Computed values

half-Heusler MnIrSb (F4̄3m, no. 216) was studied in r2SCAN, where its cell volume per atom equals 19.1 Å^3/atom.

Within r²SCAN+rVV10, KCu4Te3 (P4/mmm) is found to have a cell volume per atom of 22.6 Å^3/atom.

Within r2SCAN, sodium ruthenium zinc hydride (Na₂RuZnH₆) (Fm3̄m, no. 225) is found to have a cell volume per atom of 8.9 Å^3/atom.

Within r2SCAN, KGe₂N₃ (Cmc2₁, no. 36) is found to have a cell volume per atom of 13.1 Å^3/atom.

Within PBEsol, lutetium indium selenide (Lu₃InSe₆) (R3̄, no. 148) is found to have a cell volume per atom of 26.1 Å^3/atom.

ScZrCN (P4/nmm, no. 129) was studied in r2SCAN, where its cell volume per atom equals 12.3 Å^3/atom.

Within r2SCAN, barium strontium antimonide (BaSrSb) (I4/mmm, no. 139) is found to have a cell volume per atom of 41.1 Å^3/atom.

TcCoAl₄ intermetallic (F222, no. 22) was studied in r2SCAN, where its cell volume per atom equals 13.4 Å^3/atom.

RbZn₂(SeO₃)₂(OH) (P1̄, no. 2) was studied in r2SCAN, where its cell volume per atom equals 15.2 Å^3/atom.

Within r2SCAN, LiBe3AlO5 (P3m1) is found to have a cell volume per atom of 7.3 Å^3/atom.

CaPdAl2 (Cmcm) was studied in r2SCAN, where its cell volume per atom equals 20.0 Å^3/atom.

Within r²SCAN+rVV10, rubidium lithium scandium chloride (Rb₂LiScCl₆) (Fm3̄m, no. 225) is found to have a cell volume per atom of 25.1 Å^3/atom.

hafnium copper germanide (HfCuGe₂) (P4/nmm, no. 129) was studied in r2SCAN, where its cell volume per atom equals 16.1 Å^3/atom.

Tl(BF₄)F₂ (Pnma, no. 62) was studied in r²SCAN+rVV10, where its cell volume per atom equals 12.6 Å^3/atom.

YIr intermetallic (Cmcm, no. 63) was studied in r²SCAN+rVV10, where its cell volume per atom equals 21.4 Å^3/atom. Measurements on YIr (Pm-3m) find a volume of 19.65 Å³/atom (diffraction).

Within r2SCAN, Y2RuPd (Fm-3m) is found to have a cell volume per atom of 20.4 Å^3/atom.